Cu2MoO5 in #12 / hybrid DFT (HSE06) (remark: without LO-TO splitting) / highest phonon wavenumber at q = 0 (without LO–TO splitting) 982 cm-1
Sr6CdHf(BO3)6 in #148 / r2SCANh (remark: without LO-TO splitting) / highest phonon wavenumber at q = 0 (without LO–TO splitting) 1356 cm-1
CsLaO2 in P63/mmc / r2SCANh (remark: without LO-TO splitting) / highest phonon wavenumber at q = 0 (without LO–TO splitting) 440 cm-1
GaAsO4 in C2221 / r2SCANh (remark: without LO-TO splitting) / highest phonon wavenumber at q = 0 (without LO–TO splitting) 981 cm-1
CuAlTe2 in I-42d / r2SCAN+rVV10 (remark: without LO-TO splitting) / highest phonon wavenumber at q = 0 (without LO–TO splitting) 324 cm-1
Bi3InO6 in #36 / r2SCANh (remark: without LO-TO splitting) / highest phonon wavenumber at q = 0 (without LO–TO splitting) 594 cm-1
mullite-type Al5O6(BO3) / B3LYP (remark: without LO-TO splitting) / highest phonon wavenumber at q = 0 (without LO–TO splitting) 1391 cm-1
BaCu2SnS4 in P3121 / r2SCAN+rVV10 (remark: without LO-TO splitting) / highest phonon wavenumber at q = 0 (without LO–TO splitting) 365 cm-1
LaGaTe2 in #166 / HSEsol (remark: without LO-TO splitting) / highest phonon wavenumber at q = 0 (without LO–TO splitting) 150 cm-1
ZrSn2O6 in #162 / DFT (r2SCAN) (remark: without LO-TO splitting) / highest phonon wavenumber at q = 0 (without LO–TO splitting) 714 cm-1
langasite-type strontium tantalum gallium silicate / r2SCANh (remark: without LO-TO splitting) / highest phonon wavenumber at q = 0 (without LO–TO splitting) 1011 cm-1
Rb4NaTa5O15 in Pm / r2SCANh (remark: without LO-TO splitting) / highest phonon wavenumber at q = 0 (without LO–TO splitting) 903 cm-1
melilite-type Er2Be2SiO7 / r2SCANh (remark: without LO-TO splitting) / highest phonon wavenumber at q = 0 (without LO–TO splitting) 1046 cm-1
HoAgTe2 in P-421m / HSEsol (remark: without LO-TO splitting) / highest phonon wavenumber at q = 0 (without LO–TO splitting) 155 cm-1
Nb2Sb24O41 in #16 / DFT (r2SCAN) (remark: without LO-TO splitting) / highest phonon wavenumber at q = 0 (without LO–TO splitting) 806 cm-1
Y3InO6 in #206 / r2SCAN0 (remark: without LO-TO splitting) / highest phonon wavenumber at q = 0 (without LO–TO splitting) 608 cm-1
russellite bismuth tungsten oxide / r2SCANh (remark: without LO-TO splitting) / highest phonon wavenumber at q = 0 (without LO–TO splitting) 1007 cm-1; vs observed: highest zone-centre phonon 816 cm⁻¹ (orthorhombic Aurivillius, powder, 300 K, Raman)
orthorhombic strontium tin oxide in #62 / DFT (r2SCAN) (remark: without LO-TO splitting) / highest phonon wavenumber at q = 0 (without LO–TO splitting) 750 cm-1
Nd3GaO6 in #36 / r2SCANh (remark: without LO-TO splitting) / highest phonon wavenumber at q = 0 (without LO–TO splitting) 664 cm-1
CuPt-ordered Ga0.5Al0.5As / r2SCAN+rVV10 (remark: without LO-TO splitting) / highest phonon wavenumber at q = 0 (without LO–TO splitting) 367 cm-1
LiBi3O6 in #146 / r2SCANh (remark: without LO-TO splitting) / highest phonon wavenumber at q = 0 (without LO–TO splitting) 599 cm-1
InVO4 in Cmcm / DFT (r2SCAN) (remark: without LO-TO splitting) / highest phonon wavenumber at q = 0 (without LO–TO splitting) 943 cm-1; vs observed: highest zone-centre phonon 918 cm⁻¹ (Raman)
Ag2BeSiTe4 in I-4 / HSEsol (remark: without LO-TO splitting) / highest phonon wavenumber at q = 0 (without LO–TO splitting) 453 cm-1
Ba2InSbO6 in #225 / r2SCANh (remark: without LO-TO splitting) / highest phonon wavenumber at q = 0 (without LO–TO splitting) 769 cm-1